- triclinic BaSb2F12 in P-1, no. 2: HSE06 calculated band gap Eg 7.38 eV
- orthorhombic Li3MgZrNb3W4O24 in Pmm2, no. 25: HSE06 calculated band gap Eg 3.68 eV
- orthorhombic Mo3C2H in Immm, no. 71: r2SCAN calculated band gap Eg 0.00 eV
- Ag4Au3Cd4 in Immm: r2SCAN calculated band gap Eg 0.00 eV
- LaCo4Sn3Sb9 in P1: HSE06 calculated band gap Eg 0.14 eV
- rhombohedral AgBiS2 in R-3m, no. 166: HSE06 calculated band gap Eg 1.11 eV [experiment: AgBiS2 (alloy, Fm-3m): band gap 0.98 eV (295 K, UV-Vis-NIR absorption)]
- rhombohedral Ca3MgZn6N6F2 in R3m, no. 160: r2SCAN calculated band gap Eg 1.21 eV
- cubic Nb6NiSn in Pm-3, no. 200: r2SCAN calculated band gap Eg 0.00 eV